Calculated properties

We ran GGA-PBEsol on intermetallic LaAgZn₂ (Fm-3m, cubic) and found that its volume is 19.9 Å³/atom.
We ran SevenNet-l3i5 (machine-learned potential) on Pd3O8 (R-3) and found that its volume is 11.1 Å³/atom.
When intermetallic Hf₃TiIn (Imm2, orthorhombic) (+1% uniaxial strain along [100]) is calculated with N12, the volume is 20.6 Å³/atom.
We ran r²SCAN on SiGe (Imm2, orthorhombic) and found that its volume is 22.5 Å³/atom.
When platinum silicide (Pt₃Si₂) (P-3m1, trigonal) is calculated with DFT-LDA, the volume is 15.6 Å³/atom.
We ran vdW-DF-cx on In2SnF4 (I4/mmm) and found that its volume is 18.8 Å³/atom.
When MnHfSb2 (P-3m1) is calculated with r²SCAN, the volume is 23.4 Å³/atom.
We ran GGA-PBEsol on RbCdSbBr3Cl3 (P1) and found that its volume is 34.6 Å³/atom.
When Co4AlIn2Ge (Pmmm) is calculated with GGA-PBEsol, the volume is 13.2 Å³/atom.
We ran r2SCAN+rVV10 on YSI (R-3m) and found that its volume is 31.3 Å³/atom.
When sodium silver chloride (NaAg₄Cl₅) (I4/mmm, tetragonal) is calculated with GGA-PBEsol, the volume is 20.5 Å³/atom.
We ran SevenNet-l3i5 (machine-learned potential) on potassium calcium cadmium arsenide (KCa₂Cd₂As₃) (R-3m, rhombohedral) and found that its volume is 30.1 Å³/atom.
We ran MS0 on K₃H₂F (I4/mmm, tetragonal) and found that its volume is 21.2 Å³/atom.
When cadmium mercury sulfide (Cd₅Hg₃S₈) (P3m1, trigonal) is calculated with PET-OMat-S (machine-learned potential), the volume is 26.5 Å³/atom.
When CdGePAs (I2₁2₁2₁, orthorhombic) is calculated with r2SCAN+rVV10, the volume is 23.5 Å³/atom.
We ran GGA-PBEsol on indium tin selenide (In₂SnSe) (I-42d, tetragonal) and found that its volume is 32.6 Å³/atom.
When B2NP (Pmc21) is calculated with rSCAN, the volume is 8.6 Å³/atom.
When InGaAl2N4 (P-42m) is calculated with DFT-LDA, the volume is 11.6 Å³/atom.
When CsHS (P21/m) (-0.5% biaxial strain in the (010) plane) is calculated with PET-OMAD-S (machine-learned potential), the volume is 29.2 Å³/atom.
We ran GGA-PBEsol on Hf₂Ti₂CN₃ (P3m1, trigonal) and found that its volume is 10.6 Å³/atom.
We ran GFN1-xTB (tight binding) on GaAl2As3 (I-4m2) (-2.4% biaxial strain in the (110) plane) and found that its volume is 21.9 Å³/atom.
We ran HSE on β-cuprous mercuric iodide (-3% uniaxial strain along [001]) and found that its volume is 34.0 Å³/atom. Measurements on unstrained Cu2HgI4 (I-42m) find a volume of 32.45 Å³/atom (diffraction).
We ran r²SCAN on Pb₃STe₂ (I4/mmm, tetragonal) and found that its volume is 32.3 Å³/atom.
When intermetallic CaAuZn₂Sn (I4mm, tetragonal) is calculated with PET-MAD-S 1.6 (machine-learned potential), the volume is 21.4 Å³/atom.
When barium scandium oxide (Ba₂Sc₂O₅) (P4/mmm, tetragonal) (at 9 GPa) is calculated with HSE, the volume is 14.6 Å³/atom.
When intermetallic Sc₂FePd (P4/mmm, tetragonal) is calculated with optB88-vdW, the volume is 16.3 Å³/atom.
When indium gadolinium platinum germanide (InGdPtGe₂) (I-4m2, tetragonal) is calculated with SevenNet-l3i5 (machine-learned potential), the volume is 20.6 Å³/atom.
We ran r²SCAN on LiBeAs (P63/mmc) and found that its volume is 13.0 Å³/atom. Experiment gives LiBeAs (P4/nmm) a volume of 14.57 Å³/atom (diffraction).
When intermetallic VMo (Cmmm, orthorhombic) is calculated with DFT-LDA, the volume is 13.8 Å³/atom.
When dimagnesium tricarbide (Mg₂C₃) (C2/m, monoclinic) is calculated with r2SCAN+rVV10, the volume is 10.7 Å³/atom.
We ran AM05 on yttrium scandium nitride (Y₂ScN₃) (Immm, orthorhombic) and found that its volume is 13.4 Å³/atom.
When intermetallic TiV₃Ru₄ (P4/mmm, tetragonal) is calculated with HSE, the volume is 13.4 Å³/atom.